DFT results

At the MS-B86bl level, Fr₂AgAsCl₆ (Fm3̄m) ((001) biaxial strain, ε = +2.4%) shows a mean atomic volume of 31.4 A^3/atom.

According to PET-OMAD-S (machine-learned potential), K₂Sb₂SSe₃ (P1) has a mean atomic volume of 31.2 A^3/atom.

At the DFT-PBEsol level, ordered HgS₀.₂₅Te₀.₇₅ (Pmm2) shows a mean atomic volume of 32.0 A^3/atom.

At the PET-OMAD-S (machine-learned potential) level, Ga₂AlP₂N (Cm) shows a mean atomic volume of 16.7 A^3/atom.

According to DFT-r2SCAN, Cs₄Cu₃Ag (Pmm2) has a mean atomic volume of 39.7 A^3/atom.

At the DFT (LDA) level, F (P6₃/m) (pressure: 4 GPa) shows a mean atomic volume of 10.2 A^3/atom.

According to MACE-MPA-0 (machine-learned potential), ordered In₀.₅Ga₀.₅N (Cm) has a mean atomic volume of 13.8 A^3/atom.

According to DFT-PBEsol, Cs₂MgH₄ (I4/mmm) has a mean atomic volume of 18.7 A^3/atom. In experiments on Cs2MgH4 (Pnma), the volume is 23.59 Å³/atom (diffraction).